Computed values

Task: estimate the r2SCAN+rVV10 result for NaCl·H2O (Pmma).
Answer: volume per atom 14 Å^3/atom

Q: What does GGA-PBE give for LiMoON (P63mc)?
A: The volume per atom is 9 Å^3/atom.

Q: What does r²SCAN give for AgCa₂Si₃ (Fmmm)?
A: The volume per atom is 21 Å^3/atom.
As measured, AgCa2Si3 (Fmmm) has a volume of 21.55 Å³/atom (diffraction).

Task: estimate the r2SCAN+U result for ClCr₂F₅ (Pmn2₁).
Answer: volume per atom 13 Å^3/atom

Task: estimate the r²SCAN result for K₂NaSe₈Ti₃ (R-3m).
Answer: volume per atom 28 Å^3/atom

Q: What does r2SCAN+rVV10 give for CrFeMn₃S₅ (C222₁)?
A: The volume per atom is 20 Å^3/atom.

Q: What does r2SCAN+D4 give for C6O2N4S2 (P-1)?
A: The volume per atom is 13 Å^3/atom.

Q: What does r²SCAN give for Mn3Ni8Al5 (Pm-3m)?
A: The volume per atom is 12 Å^3/atom.